Calculated properties

formula & space group & system & method & remark & result & experiment \\
\hline
Sc4InN5 & I4/m & - & GAM & - & calculated energy band gap 0.89 eV & - \\
Mg2Rh4AlSi & P4/mmm & - & r²SCAN & - & enthalpy of formation -0.88 eV/atom & - \\
Ga$_4$As$_3$Sb & P3m1, trigonal & - & HSE06 & - & calculated E$_g$ (direct) 0.320 eV & GaAs0.75Sb0.25 (alloy, F-43m): band gap = 1.08 eV (film, 300 K, photoemission) \\
La$_2$Cu$_4$Zn$_3$Hg & C222, orthorhombic & - & PET-OMat-S (machine-learned potential) & - & enthalpy of formation -0.23 eV/atom & - \\
BaNiCuSi & P-6m2, hexagonal & - & GGA-PBEsol & - & C$_{33}$ 112.7 GPa; C$_{44}$ 12.45 GPa; ν$_{VRH}$ 0.324; v$_L$ (polycrystal) 4.319 km s⁻¹; polycrystalline transverse sound velocity 2.204 km s⁻¹; Debye characteristic temperature from elastic data 271.4 K & - \\
Hf3Pd2Zn & P4mm & - & MACE-MPA-0 (machine-learned potential) & - & Hill shear modulus 35.85 GPa; Hill Young's modulus E$_H$ 98.43 GPa; C$_{11}$ 188.5 GPa; C$_{12}$ 93.59 GPa; C$_{13}$ 123.2 GPa; C$_{33}$ 126.7 GPa & - \\
ScNbO4 & C2/c & - & MN12-SX & - & calculated energy band gap 5.17 eV & ScNbO4 (monoclinic wolframite-type, P2/c): band gap = 4.8 eV (powder, UV-vis diffuse reflectance) \\
Pt$_4$Ta$_3$Nb & I4/mmm, tetragonal & on the lattice of Pt4NbV3 & PET-MAD-S 1.6 (machine-learned potential) & - & min. optical phonon freq. at Γ (imag. as negative) 95.93 1/cm & - \\
Pb2Sn2SSe3 & Pmm2 & -0.75% uniaxial strain along [010] & GGA-PBEsol & without LO-TO splitting & top zone-centre optical mode 178 1/cm & - \\
CsRbLi4BiSb & Pmm2 & - & HSE06 & - & min. optical phonon freq. at Γ (imag. as negative) 36.28 1/cm & - \\
Mn2Co3Al & Cmmm & - & rev-vdW-DF2 & doubtful: it includes the strain energy of another functional's geometry & enthalpy of formation -0.22 eV/atom & - \\
Ga$_2$B$_2$P$_3$Sb & R3m, rhombohedral & - & GGA-PBEsol & - & enthalpy of formation -0.09 eV/atom & - \\
NbMo$_2$Si$_6$ & C222, orthorhombic & +1% biaxial strain in the (001) plane & r²SCAN & without LO-TO splitting & top zone-centre optical mode 422 1/cm & - \\
Ag$_2$Ga$_2$Se$_3$Te & C2, monoclinic & - & HSE06 & - & min. optical phonon freq. at Γ (imag. as negative) 30.66 1/cm & - \\
LiMn$_2$IO$_6$ & R3, rhombohedral & - & HSE06 & - & D$_{calc}$ 4.841 g/cc; ⟨d$_{NN}$⟩ 1.910 Å; unit cell dimension a 5.326 Å; c-axis length 14.23 Å; ⟨d⟩ from the Mn site to its 6 NNs 2.059 Å & - \\
LaCo$_2$SnSi & I4mm, tetragonal & - & r²SCAN & - & enthalpy of formation -0.44 eV/atom & - \\